DFT results

Calculations on Y5ZnSn3 [P63/mcm] with r2SCAN yield a formation energy of -0.78 eV per atom.
With r2SCAN+rVV10, we obtain for rhombohedral Bi2Se3 an elongation of the equilibrium shape of 1, a flatness of the equilibrium shape of 2.92, a share of the equilibrium shape on its main form of face of 55 %, a mean surface energy of the equilibrium shape of 0.29 J/m², a formation energy of a 5 nm particle of -0.355 eV per atom and a sphericity of the equilibrium shape of 0.77.
With a hybrid's calculation of manganese's light (HSE06 ΔSCF on r2SCAN+U's structure, scaled to measurement), we obtain for ZnGa2S4 [No. 227] an energy of Mn²⁺'s emission of 2.03 eV.
With r2SCAN+D4, we obtain for Ta2Nb11Te26 [C2/c] a net magnetic moment of 0.00 μB per atom.
With r2SCAN, we obtain for Sc3Ti3C4 [No. 164] a formation energy of -0.75 eV per atom.
Calculations on In2S3 [No. 60] with PBEsol yield a density of 5.09 g/cm³. Experiment gives In2S3 (I41/amd) a density of 4.63 g/cm³.
With r2SCAN, we obtain for WOsIr2 [No. 59] a bulk modulus of 389 GPa.
Calculations on AgBr [No. 194] with rev-vdW-DF2 yield a net magnetic moment of 0.00 μB per atom.
Calculations on CuCd(OH)Cl2 [No. 164] with HSE06 yield a calculated band gap of 1.58 eV.
Calculations on Na7AgSi4O12 [No. 1] with r2SCAN yield a calculated band gap with spin-orbit coupling of 3.12 eV.
With r2SCAN+U, we obtain for Sr7CrTa4V4O24 [Pc] a bulk modulus of 164 GPa.
Calculations on ZnMnN2 [No. 1] with r2SCAN yield a largest atomic moment of 3.04 μB, a magnetisation of 0.00 T, a size of the spin polarisation at Fermi level of 0.00 % and a lead of parallel spins over the best other order of -17 meV per magnetic atom.
With r2SCAN, we obtain for TiMnAl [No. 156] a volume of 15.2 Å³ per atom.
Calculations on BeB2 [No. 63] with r2SCAN yield a net magnetic moment of 0.00 μB per atom.
Calculations on K2Mg2Te3 [No. 67] with r2SCAN yield a density of 3.21 g/cm³, an energy above competing phases of 82 meV/atom and a cohesive energy of 2.82 eV/atom.
Calculations on B2TeO6 [No. 14] with r2SCAN+D4 yield a shear modulus of 54 GPa and a Young's modulus of 125 GPa.
Calculations on Ag8ReSb7Te16 [No. 166] with LDA yield a net magnetic moment of 0.00 μB per atom.
With RPBE, we obtain for the (100) face of Ir6ZnGa2Al3 [No. 71] an adsorption energy of H by RPBE of -0.56 eV, an adsorption energy of OH by RPBE of -0.24 eV and an adsorption energy of H less that of OH by RPBE of -0.32 eV.
Calculations on Mg2Ti3O8 [No. 186] with HSE06 yield a calculated least direct gap of 4.52 eV.
Calculations on CsCu2PS4 [No. 31] with HSE06 yield a calculated least direct gap of 2.78 eV.
Calculations on Cu3VTe3Se [R3m] with r2SCAN+rVV10 yield a net magnetic moment of 0.00 μB per atom.
Calculations on ordered Hg0.5Cd0.5Te0.2S0.8 [No. 82] with r2SCAN+rVV10 yield a net magnetic moment of 0.00 μB per atom.
Calculations on the (201) face of Sb5Se5S2 [No. 12] with r2SCAN+rVV10 yield a work function of 4.28 eV.
With r2SCAN, we obtain for LaNi9Ge4 [No. 140] a bulk modulus of 173 GPa.
Calculations on ReTc3O [No. 164] with r2SCAN yield a net magnetic moment of 0.00 μB per atom.
With HSE06, on the structure from r2SCAN+U, we obtain for BaV(PO4)2 [C2/m] an electronic permittivity of 3.28.
With HSE06, we obtain for Cd2Au2O7 [No. 74] a calculated band gap of 1.74 eV.
Calculations on K2Ca5S2 [No. 164] with HSE06 yield a calculated band gap of 0.00 eV.
With r2SCAN, we obtain for the (10-14) face of TiTaN2 [No. 166] an adsorption energy of whole CH4 in r2SCAN of -0.13 eV.
Calculations on CaMnSbO7 [No. 147] with r2SCAN+U+rVV10 yield a density of 3.76 g/cm³ and an energy above competing phases of 204 meV/atom.
With r2SCAN, we obtain for the (01-18) surface of Ca16Bi12Sc15TaS20 [R3m] (remark: on the Ca7Bi4Sc5S10 side of (01−18), next to Sc) an energy of H2's fragments side by side in r2SCAN of 1.09 eV.
Calculations on the (100) face of AlTe [No. 12] with r2SCAN+rVV10 yield an ionization potential of 5.24 eV.